Computed values

| compound | symmetry | case | measured | functional | remark | result |
|---|---|---|---|---|---|---|
| Zr2NbCo6Sn3 | Immm | - | - | r2SCAN | - | ρ 9.024 g/cm3; mean NN distance 2.664 Å; length of lattice vector a 4.403 Å; lattice parameter b 6.234 Å; unit-cell parameter c 13.21 Å; mean distance between the niobium site and the 8 closest atoms 2.646 Å |
| Y2LuAuZn2 | P-3m1 | - | - | PBEsol | - | ρ 8.754 g/cm3; mean NN distance 2.965 Å; length of lattice vector a 4.947 Å; unit-cell parameter c 6.091 Å; mean distance between the lutetium site and the 8 closest atoms 3.013 Å |
| ScAl4N5 | I-4m2 | uniaxial strain ε = -2.25% along [100] | Al0.8Sc0.2N (alloy, P63mc): band gap 5.0 eV (film, absorption edge from spectroscopic ellipsometry) | HSE06 | - | calculated band-gap energy 3.72 eV |
| CrSnO2 | P63/mmc | biaxially strained by +1.5% in the (11-20) plane | - | r2SCAN | - | total magnetic moment per atom 0.74 μB per atom |
| ZrTaW2Ge2 | P4mm | - | - | r2SCAN | without LO-TO splitting | highest optical phonon frequency at Γ 264 1/cm |
| Zr6Al2GaC3 | C2/m | - | - | r2SCAN | - | average bond length from Ga to its 12 closest atoms 3.165 Å; average bond length from Al to its 12 closest atoms 3.169 Å |
| EuCuGe3 | I4mm | - | - | PBEsol | - | D(E) averaged from about 0.2 eV below to about 0.2 eV above EF 0.439 states/eV per atom; DOS spin polarization near EF 48.92 %; max. atomic spin moment ms 6.803 μB |
| Ba2OTe | P4/nmm | - | optical gap 3.0 eV (approximate value) | CAM-B3LYP | - | calculated direct gap Eg,dir 5.397 eV |
| LaGeS | P4/nmm | - | - | r2SCAN+SOC | - | D(E) averaged from about 0.2 eV below to about 0.2 eV above EF 0.408 states/eV per atom |
| CaMn2As2 | P-3m1 | biaxially strained by +2% in the (0001) plane | - | r2SCAN | not the ground state | cell volume per atom 23.1 Å3/atom |
| MgCdS2 | P-4m2 | biaxially strained by -1.2% in the (001) plane | - | PBEsol+D3(BJ) | - | cell volume per atom 23.1 Å3/atom |
| Ru2CuAl | P4mm | - | - | PET-MAD-S 1.6 (machine-learned potential) | without LO-TO splitting | highest optical phonon frequency at Γ 314 1/cm |
| AgCuAl2Te4 | I-4 | biaxially strained by +3% in the (100) plane, cell otherwise fixed | - | r2SCAN | - | energy difference ΔE with respect to the unstrained lattice 17.09 meV/atom; mean biaxial stress (tension positive) 2.939 GPa |
| IrAsTe | Pmn21 | +2% biaxial strain in the (100) plane | - | SevenNet-0 (machine-learned potential) | - | cell volume per atom 21.3 Å3/atom |
| Rb2Sc2F4BrCl3 | I4mm | - | - | LDA | - | cell volume per atom 22.1 Å3/atom |
| Mo2Cu | I4/mmm | at the lattice parameters of Mo2Al | - | HSE06 | - | calculated band-gap energy 0.00 eV |
| TeS2 | C2 | +4.5% shear strain between [001] and [010] | - | r2SCAN+D3(BJ) | doubtful: it relaxed to a cell whose proportions differ from the given one's by over 8% | softest optical mode frequency at q = 0 (negative if unstable) 126.6 1/cm |
| Al3P2Sb | I-4m2 | +1% biaxial strain in the (001) plane | - | r2SCAN | - | length of lattice vector a 4.075 Å; unit-cell parameter c 16.93 Å; ρ 3.127 g/cm3; mean NN distance 2.448 Å; shortest Sb–neighbor distance in the first coordination shell 2.614 Å; longest center-to-vertex distance in the Sb coordination polyhedron 2.614 Å |
| InAlP2 | I-42d | biaxially strained by +1.5% in the (001) plane | - | HSE06 | - | cell volume per atom 23.2 Å3/atom |
| SnCd2Zn2Te5 | R3m | - | - | evGW0@r2SCAN | - | calculated direct gap Eg,dir 1.553 eV |
| CsInBr2 | R-3m | biaxially strained by +0.75% in the (0001) plane | - | r2SCAN | - | calculated band-gap energy 2.82 eV |
| CuAl3As2Se2 | P-4m2 | - | - | PBEsol | - | softest optical mode frequency at q = 0 (negative if unstable) 56.37 1/cm |
| BaTiIrGa | F-43m | - | - | SevenNet-l3i5 (machine-learned potential) | - | formation energy from the elements 0.14 eV atom⁻¹ |
| MgCdTe2 | P-4m2 | biaxially strained by +1.5% in the (001) plane | - | r2SCAN+D3(BJ) | - | cell volume per atom 34.1 Å3/atom |
| GaAl2BSb4 | Pmm2 | - | - | PET-OMat-S (machine-learned potential) | - | softest optical mode frequency at q = 0 (negative if unstable) 48.48 1/cm; average κL at room temperature 20.63 W m-1 K-1; mean κ_lat of the monoisotopic crystal at room temperature 21.05 W m-1 K-1 |
| MnPd2Ga | Fm-3m | - | a = 6.164 Å (130 K, powder X-ray diffraction) | r2SCAN | - | ρ 9.589 g/cm3; mean NN distance 2.668 Å; length of lattice vector a 6.160 Å; mean distance between the palladium site and the 8 closest atoms 2.668 Å |
| Sc6Al2NO | Fm-3m | - | - | r2SCAN | - | electron-phonon interaction constant lambda 0.258; mean free path of electrons at room temperature 6.316 nm |
| Ca2ZrGeN4 | P2/m | pressure: 4 GPa | - | HSE06 | - | cell volume per atom 12.1 Å3/atom |
| MoNiSi2 | P4/nmm | - | - | HSE06 | - | elastic stiffness coefficient c33 338.7 GPa; elastic stiffness coefficient c44 144.2 GPa; νH 0.253; longitudinal wave speed cL in a polycrystal 7.497 km/s; vt (polycrystal) 4.314 km/s; elastic Debye temperature θD 610.0 K |
| Pb2Zn5S5Te2 | R3m | - | - | r2SCAN+SOC | - | cell volume per atom 25.9 Å3/atom |
| Zr3S2SeTe3 | Cm | pressure: 6 GPa | - | rVV10 | without LO-TO splitting | highest optical phonon frequency at Γ 318 1/cm |
| Mg2AuGaSe4 | I-42m | pressure: 8 GPa | - | r2SCAN | - | calculated direct gap Eg,dir 1.791 eV |